Simulation summary

Within r2SCAN+rVV10, monoclinic Fr2VTeSe2 [#12] is found to have a magnetic moment per atom of 0.00 Bohr magnetons per atom.
cubic Ba2NiOsO6 [#225] was studied in r2SCAN+U, where its magnetic moment per atom equals 0.40 Bohr magnetons per atom. When Ba2NiOsO6 (P-3m1) is measured, the saturation moment per atom is 0.071 μB (powder, 5 K, SQUID isothermal magnetization).